Calculated properties

CaSrSn2O6 (space group P4/mmm), at 3 GPa by rigid-ion Morse (force field) -> volume 13.0 Å³ per atom
hexagonal ordered InGa0.5Al0.5O3 (space group P-6m2), biaxial ε∥ = +1.2%, (0001) plane by PBE+D3(BJ) -> volume 11.8 Å³ per atom
rhombohedral YAlS3 (space group R-3c), at 2.5 gigapascals by GGA-PBEsol -> volume 18.5 Å³ per atom
hexagonal WSTe (space group P-6m2), +3.6% [11-20] uniaxial strain by MACE-MPA-0+D3(BJ) (machine-learned potential) -> volume 21.5 Å³ per atom
tetragonal YScInN3 (space group I4mm) by GGA-PBE -> volume 13.2 Å³ per atom
rhombohedral InAlZnO4 (space group R3m) by MACE-MPA-0+D3(BJ) (machine-learned potential) -> volume 11.4 Å³ per atom
cubic Cs2RbInF6 (space group Fm-3m) by CHGNet 0.3.0 (machine-learned potential) -> volume 22.4 Å³ per atom
hexagonal Ba2H3NO6 (space group P-62m) by SevenNet-0 (machine-learned potential) -> volume 13.8 Å³ per atom [observed: volume = 13.09 Å³/atom (150 K, diffraction)]